AuBiS$_2$ (space group P3m1) by GGA-PBE => V/N 28.1 Å³/atom
cubic Laves phase HfZn$_2$ by GGA-PBE => V/N 16.5 Å³/atom [observed: volume 16.34 Å³/atom (diffraction)]